TaMoRu4Rh2 in P4/mmm, no. 123 was studied in PET-OMat-S (machine-learned potential), where its average volume per atom equals 15 Å3/atom.
Within optB88-vdW, 3R-WS2 in R3m, no. 160 is found to have an average volume per atom of 18 Å3/atom. Experimentally, it has a volume of 17.74 Å³/atom (diffraction).
Within DFT-PBEsol, Sc2NiAs in Amm2 (-2% biaxial strain in the (001) plane) is found to have an average volume per atom of 17 Å3/atom.
zircon-type ZrSiO4 was studied in r2SCAN-L, where its average volume per atom equals 11 Å3/atom. When it is measured, the volume is 10.93 Å³/atom (diffraction).
Within DFT-HSE06, Ca2PbSe3 in P-3m1, no. 164 is found to have an average volume per atom of 27 Å3/atom.
Sc2HfSnC in P4/mmm, no. 123 was studied in OFR2, where its average volume per atom equals 18 Å3/atom.
BaAu2GeTe4 in I222, no. 23 was studied in r2SCAN+SOC, where its average volume per atom equals 34 Å3/atom.
Within DFT-r2SCAN, MgAl2SnO6 in R3 is found to have an average volume per atom of 10 Å3/atom.
Hf3NbN4 in Pmmm was studied in DFT-HSE06, where its average volume per atom equals 11 Å3/atom.
Within PET-MAD-S 1.6 (machine-learned potential), ordered Hf0.5Ti0.5Au in P4mm, no. 99 ((001) in-plane biaxial strain of -1.5%) is found to have an average volume per atom of 18 Å3/atom.
Within r2SCAN+D3(BJ), Mg2SiO4 in Cmc21, no. 36 (under an applied pressure of 5 GPa) is found to have an average volume per atom of 8 Å3/atom. Measurements on Mg2SiO4 (Pnma) at ambient pressure find a volume of 10.37 Å³/atom (diffraction).
Within DFT-HSE06, Sr2TiSnO6 in C2/m, no. 12 is found to have an average volume per atom of 12 Å3/atom.
Mo5W in Cmmm, no. 65 was studied in EAM (force field), where its average volume per atom equals 16 Å3/atom.
WP2 in C2/m was studied in DFT-HSE06, where its average volume per atom equals 14 Å3/atom. When WP2 (C2/m) is measured, the volume is 14.60 Å³/atom (diffraction).
Within DFT-r2SCAN, Ba2CdSeO6 in Fm-3m, no. 225 is found to have an average volume per atom of 14 Å3/atom.
Na4Sn2Se3STe2 in P1 was studied in DFT-HSE06, where its average volume per atom equals 34 Å3/atom.
half-Heusler NbIrGe (+1.5% axial strain in the [111] direction) was studied in PET-OMat-S (machine-learned potential), where its average volume per atom equals 18 Å3/atom. In the lab, unstrained NbIrGe (Pnma) shows a volume of 15.52 Å³/atom (diffraction).
Within TPSS, ordered Ba0.5Sr0.5InO3 in Fm-3m, no. 225 is found to have an average volume per atom of 15 Å3/atom.
ordered Cd0.8Zn0.2Se in I-4m2, no. 119 was studied in PET-OMAD-S (machine-learned potential), where its average volume per atom equals 27 Å3/atom.
ordered Sc0.5Al0.5N in P-4m2, no. 115 (under an applied pressure of 3 GPa) was studied in DFT (LDA), where its average volume per atom equals 12 Å3/atom.
Within SevenNet-l3i5+D3(BJ) (machine-learned potential), B-Ta2O5 is found to have an average volume per atom of 12 Å3/atom. Experimentally, Ta2O5 (Pmmm) has a volume of 12.73 Å³/atom (diffraction).
Within PET-OMat-S (machine-learned potential), YCoSi in P4/nmm is found to have an average volume per atom of 17 Å3/atom.
AlAs in P42/mnm, no. 136 was studied in PET-OMat-S (machine-learned potential), where its average volume per atom equals 25 Å3/atom. As measured, AlAs (F-43m) has a volume of 22.67 Å³/atom (diffraction).
Within r2SCAN+D3(BJ)-ATM, K6OPo2 in P-3m1 is found to have an average volume per atom of 34 Å3/atom.
Ga2AlP2As in P-3m1 (at 1.5 GPa) was studied in DFT-HSE06, where its average volume per atom equals 17 Å3/atom.
Within DFT-r2SCAN, beta-AgAlO2 ((001) in-plane biaxial strain of -1.2%) is found to have an average volume per atom of 13 Å3/atom. Measurements on unstrained AgAlO2 (Pna21) find a volume of 12.73 Å³/atom (diffraction).
Mo3Cu2 in I4/mmm was studied in DFT-HSE06, where its average volume per atom equals 14 Å3/atom.
MgPd2Sb in Immm, no. 71 was studied in MACE-MPA-0 (machine-learned potential), where its average volume per atom equals 17 Å3/atom.
Within HSE06+D3, H in Pa-3, no. 205 (under an applied pressure of 1 GPa) (remark: doubtful: two programs disagree under rVV10) is found to have an average volume per atom of 8 Å3/atom.
Within DFT-r2SCAN, L11 PtCu in R-3m (at 3 GPa) is found to have an average volume per atom of 13 Å3/atom.
Within DFT-r2SCAN, Rh5Cd in P4/mmm, no. 123 is found to have an average volume per atom of 15 Å3/atom.
Within DFT-r2SCAN, ordered Mg0.5Zn0.5O in R3m, no. 160 (under an applied pressure of 5 GPa) is found to have an average volume per atom of 11 Å3/atom.